{"compound": "Co3Ni", "space_group": "I4/mmm", "method": "PBEsol+DMFT", "largest lasting moment of a d shell in the paramagnet [μB]": 0.863, "largest instantaneous moment of a d shell [μB]": 1.629, "mass enhancement of the quasiparticles": 2.341}
{"compound": "Mg4ZnTe5", "space_group": "R-3m", "method": "PBEsol", "density of states within about 0.2 eV of the Fermi level [states/eV per atom]": 0.182}
{"compound": "copper dialuminide", "space_group": "I4/mmm, No. 139", "method": "EAM (force field)", "bulk modulus [GPa]": 102, "measured": "CuAl2 (I4/mcm): bulk modulus = 113.4 GPa (4.2 K, ultrasonic pulse-echo)"}
{"compound": "cyclododecasulfur (sulfur)", "system": "pressure: 1.5 GPa", "method": "HSE06+D3(BJ)", "theoretical smallest direct gap [eV]": 3.193}
{"compound": "SrAg3", "space_group": "Pmmn, No. 59", "method": "r2SCAN+SOC", "theoretical band gap [eV]": 0.00}
{"compound": "orthorhombic BeSiN2", "space_group": "Pna21", "method": "r2SCAN", "hole mass (harmonic mean over directions) [m_e]": 0.819}
{"compound": "MgMo5Se8", "space_group": "F-43m, No. 216", "method": "HSE06", "theoretical smallest direct gap [eV]": 0.855, "hole mass (harmonic mean over directions) [m_e]": 2.215}
{"compound": "V5Nb3", "space_group": "P4/mmm, No. 123", "method": "OFR2", "volume [Å³ per atom]": 14.9}
{"compound": "Co3CuIn4", "space_group": "P3m1, No. 156", "method": "LDA", "density of states within about 0.2 eV of the Fermi level [states/eV per atom]": 1.203, "spin polarisation near the Fermi level [%]": -66.57, "largest spin moment on one atom [μB]": 1.654}
{"compound": "La5OsSe4", "space_group": "I4/m, No. 87", "method": "LDA", "density of states within about 0.2 eV of the Fermi level [states/eV per atom]": 0.871}
{"compound": "TiAlO3", "space_group": "Pnma, No. 62", "method": "PBEsol", "formation energy [eV per atom]": -2.93}
{"compound": "Mn6BGe2", "space_group": "P-62m, No. 189", "system": "+0.5% [11-20] uniaxial strain", "method": "PBEsol", "net magnetic moment [μB per atom]": 0.79}